Calculated properties

According to rev-vdW-DF2, Hf1 S5 Se1 Sn2 (No. 8) has an electron effective mass of 0.57 m_e. According to optPBE-vdW, a neutral Sb vacancy (V(Sb)) (site 7 of 7) in Ga4 In3 Sb7 (No. 1) (28-atom host supercell, chemical potentials taken from the elemental phases) (remark: doubtful: it includes the strain energy of another functional's geometry) has a formation energy of 1.7 eV. At the optB88-vdW level, Al4 La3 Sn2 (No. 12) shows a density of states within about 0.4 eV of the Fermi level of 0.408 states/eV per atom. As measured, undoped Cd1 Cu2 S4 Si1 (Pmn21) has an optical gap of 2.52 eV (at an unstated temperature, by diffuse reflectance spectroscopy). According to HSE06, a W-on-Cd substitution (W(Cd)) in Cd1 Cu2 S4 Si1 (No. 31) (on 1 of 4 sublattice sites) has a calculated widest gap near the Fermi level of 0.964 eV, a calculated gap between filled and empty levels of 0.964 eV, a net spin moment of the cell of 2 μB and a largest spin moment on one atom of 1.054 μB. According to r2SCAN+D3(BJ), Ca2 Cu3 Ga1(10-10) (No. 194) (slab thickness = 4.6 Å) has a calculated band gap of 0.0 eV. At the r2SCAN+SOC level, a Hf-on-Zr substitution (Hf(Zr)) in As1 Na1 Te2 Zr2 (No. 166) (on 1 of 8 sublattice sites) shows a substitution energy of 0.4 eV. At the MGGAC level, a Ru-on-Fe substitution (Ru(Fe)) in Ba3 Fe2 Mg1 O9 (No. 164) (on 1 of 6 sublattice sites) shows a net spin moment of the cell of 0.005 μB and a largest spin moment on one atom of 2.503 μB. According to PBEsol, Cu1 La2 Mg4 Pt1 (No. 38) has a formation energy of -0.4 eV/atom. According to BEEF-vdW, an Y-on-Ca substitution (Y(Ca)) in Ca2 Ir3 Ru1 Si4 (No. 115) (on 1 of 8 sublattice sites) has a density of states within about 0.4 eV of the Fermi level of 0.462 states/eV per atom. At the PBEsol level, Co1 Fe2 Ni2 Pt1(110) (No. 99) (slab thickness = 5.5 Å) (remark: doubtful) shows a spin polarisation near the Fermi level of -45.48 %. According to PBEsol, a (110) film of Ba3Pd2Ge4 (about 8 Å thick (on the ordered crystal's own axes)) has a work function of 3.2 eV. At the r2SCAN level, a P-on-Ge substitution (P(Ge)) (6-fold site) in Al6 Ge5 (No. 167) (on 1 of 30 sublattice sites) shows a lattice constant a of 11.44 Å, a lattice constant c of 11.66 Å, a mean distance from the doped site to its 6 nearest neighbours of 2.579 Å and a change in volume per atom of -0.385 %. According to PBEsol+D3(BJ), CdHgSTe (P3m1) has a calculated gap between filled and empty levels of 0.000 eV. According to PBEsol, La5 Ru1 Te4 (No. 87) has a bulk modulus of 55 GPa. According to EV93, Mo1 Nb3 Si2 Ti2 (No. 5) has a density of states within about 0.4 eV of the Fermi level of 1.114 states/eV per atom. According to HSE06+D3(BJ), a neutral Sr vacancy (V(Sr)) in H2 S2 Sr1 (No. 164) (45-atom host supercell, chemical potentials taken from the elemental phases) (remark: doubtful: it includes the strain energy of another functional's geometry) has a formation energy of 9.3 eV. At the LDA+U+SOC level, MnS2O6F2 (P-3) (remark: doubtful) shows a hole mass (harmonic mean over directions) of 3.255 m_e. At the r2SCAN+rVV10 level, lacroixite (NaAlPO4F) shows a calculated widest gap near the Fermi level of 6.617 eV and a calculated gap between filled and empty levels of 6.617 eV. At the r2SCAN level, O3 Pt1 Sr1 (No. 63) (remark: doubtful) shows a hole mass (harmonic mean over directions) of 1.916 m_e. At the PBEsol level, a (001) film of Bi1 Ir1 O4 (thickness: approx. 7 Å, indexing: ordered cell, substitution: Sb for outermost Bi) shows a density of states within about 0.2 eV of the Fermi level of 0.596 states/eV per atom, a spin polarisation near the Fermi level of 3.09 % and a largest spin moment on one atom of 0.149 μB. According to r2SCAN-L, Sn substituting for Ta in Ti2Ta2C3 (P-1) (1 in 8) has a density of states within about 0.4 eV of the Fermi level of 0.351 states/eV per atom. At the PBEsol level, Ga1 Pd2 Y2(100) (No. 127) (slab thickness = 11.2 Å) shows a surface energy of 1.4 J/m2. According to r2SCAN+SOC, a Zr-on-Hf substitution (Zr(Hf)) in Bi1 Hf1 Mg1 (No. 139) (on 1 of 10 sublattice sites) has a density of states within about 0.4 eV of the Fermi level of 0.422 states/eV per atom. At the HSEsol level, a sheet of ordered HfS0.2Se1.8 (No. 8) (1 monolayer) shows a calculated smallest direct gap of 1.398 eV. According to PBEsol, TiCrMnAl (F-43m) has a bulk modulus of 151 GPa. At the HSE06 level, Hf5 Ru6 Sn1(001) (No. 71) (slab thickness = 6.8 Å) shows a density of states within about 0.2 eV of the Fermi level of 0.480 states/eV per atom. According to PBEsol, a neutral Zr-on-In antisite in Zr4InSiC2 (P-6m2) (32-atom cell, from the pure elements) has a formation energy of 1.1 eV. At the PBEsol level, a Si-on-S substitution (Si(S)) (3-fold site) in chalcostibite CuSbS2 (No. 62) (on 1 of 16 sublattice sites) (remark: doubtful) shows a substitution energy of 2.1 eV. According to r2SCAN+rVV10, a sheet of Ca2CdI6 (P-31m) (1 layer) has an electron affinity of 3.6 eV. According to vdW-DF3-opt1, neutral interstitial Li (Li(i)) in ordered ZnSe0.5Te0.5 (No. 8) (36-atom host supercell, chemical potentials taken from the elemental phases) (remark: doubtful: it includes the strain energy of another functional's geometry) has a formation energy of 0.1 eV. At the HSE06 level, the (110) surface of TiPd4 (I4/m) (8.7 Å film) shows a work function of 4.3 eV. At the PBEsol level, neutral antisite Ta on the Ir sublattice (Ta(Ir)) (next to 10 Ir and 2 Ta) in Ir7 Ta1 (No. 225) (32-site supercell, μ_Ir at the Ir-rich limit) (remark: doubtful) shows a formation energy of 1.6 eV.